First-principles data

hafnium(IV) selenide (HfSe2), nanosheet, two monolayers in the same orientation, selenium above selenium
functional: PBE+D3(BJ)
a: 3.728 angstrom
average nearest-neighbour interatomic distance: 2.673 angstrom
distance between the outermost atomic planes: 9.874 angstrom
vertical separation of the two layer centers: 6.701 angstrom

calcium dichloride (CaCl2), nanosheet, bilayer, parallel stacking, Cl over Ca
functional: PBE+D3(BJ)
a: 4.087 angstrom
average nearest-neighbour interatomic distance: 2.743 angstrom
distance between the outermost atomic planes: 8.474 angstrom
vertical separation of the two layer centers: 5.665 angstrom

A15 IrMo3
functional: r²SCAN
a: 4.973 angstrom
D_calc: 12.96 g/cc
average nearest-neighbour interatomic distance: 2.560 angstrom
mean Ir–neighbor distance (12 nearest neighbors): 2.780 angstrom
experimental value: a = 4.97 Å (A15)

lead dibromide (PbBr2), nanosheet, two monolayers in the same orientation, bromine above bromine
functional: rev-vdW-DF2
a: 4.387 angstrom
average nearest-neighbour interatomic distance: 3.056 angstrom
distance between the outermost atomic planes: 10.65 angstrom
vertical separation of the two layer centers: 7.231 angstrom

NbSe2, sheet, two layers, turned 180°, Se over Nb
functional: PBE+D3(BJ)
a: 3.422 angstrom
average nearest-neighbour interatomic distance: 2.594 angstrom
distance between the outermost atomic planes: 9.706 angstrom
vertical separation of the two layer centers: 6.334 angstrom

yttrium monochloride (YCl), nanosheet, 2L, θ = 180°, Cl atop Cl
functional: PBE+D3(BJ)
a: 3.673 angstrom
average nearest-neighbour interatomic distance: 2.759 angstrom
distance between the outermost atomic planes: 16.23 angstrom
vertical separation of the two layer centers: 9.867 angstrom

HfWO4 (P21)
functional: GGA-PBE
a: 5.080 angstrom
lattice constant b: 5.043 angstrom
unit-cell parameter c: 5.326 angstrom
D_calc: 10.62 g/cc
average nearest-neighbour interatomic distance: 2.068 angstrom
lattice angle β of the conventional cell: 102.2 degrees

zirconium(III) nitride (ZrN) (No. 194)
functional: GGA-PBEsol
a: 3.165 angstrom
unit-cell parameter c: 5.441 angstrom
D_calc: 7.404 g/cc
average nearest-neighbour interatomic distance: 2.278 angstrom
mean N–neighbor distance (6 nearest neighbors): 2.278 angstrom
experimental value: ZrN (rocksalt, Fm-3m): density 7.3 g/cm³ (X-ray density)

AlGaO3 (No. 8)
functional: GGA-PBEsol
a: 12.02 angstrom
lattice constant b: 2.978 angstrom
unit-cell parameter c: 5.732 angstrom
D_calc: 4.825 g/cc
average nearest-neighbour interatomic distance: 1.825 angstrom
lattice angle β of the conventional cell: 103.9 degrees

PtTe, nanosheet, two monolayers in the same orientation, tellurium above tellurium
functional: rev-vdW-DF2
a: 3.981 angstrom
average nearest-neighbour interatomic distance: 2.633 angstrom
distance between the outermost atomic planes: 11.58 angstrom
vertical separation of the two layer centers: 7.543 angstrom

IPZn2, nanosheet
functional: PBE+D3(BJ)
a: 4.040 angstrom
average nearest-neighbour interatomic distance: 2.407 angstrom
distance between the outermost atomic planes: 3.813 angstrom

GaInSeTe, nanosheet, bilayer, one layer rotated by 180°, Se at the hollow site
functional: PBE+D3(BJ)
a: 4.054 angstrom
average nearest-neighbour interatomic distance: 2.643 angstrom
distance between the outermost atomic planes: 13.41 angstrom
vertical separation of the two layer centers: 8.228 angstrom

cubic caesium tin bromide
functional: r²SCAN
a: 5.819 angstrom
D_calc: 4.141 g/cc
average nearest-neighbour interatomic distance: 3.151 angstrom
mean Sn–neighbor distance (6 nearest neighbors): 2.909 angstrom
experimental value: a = 5.804 Å (powder, 300 K)

trimagnesium diarsenide (Mg3As2) (No. 224)
functional: GGA-PBEsol
a: 6.161 angstrom
D_calc: 3.163 g/cc
average nearest-neighbour interatomic distance: 2.668 angstrom
mean As–neighbor distance (6 nearest neighbors): 2.668 angstrom
experimental value: a = 6.1 Å (diffraction); Mg3As2 (Mn2O3 type, Ia-3): density 3.148 g/cm³

layered hexagonal AlN (P63/mmc)
functional: GGA-PBE
a: 3.312 angstrom
unit-cell parameter c: 4.187 angstrom
D_calc: 3.422 g/cc
average nearest-neighbour interatomic distance: 1.912 angstrom
mean Al–neighbor distance (5 nearest neighbors): 1.985 angstrom
experimental value: AlN (hexagonal, P63mc): density 3.255 g/cm³ (298 K)

SSeW, nanosheet
functional: PBE+D3(BJ)
a: 3.222 angstrom
average nearest-neighbour interatomic distance: 2.456 angstrom
distance between the outermost atomic planes: 3.264 angstrom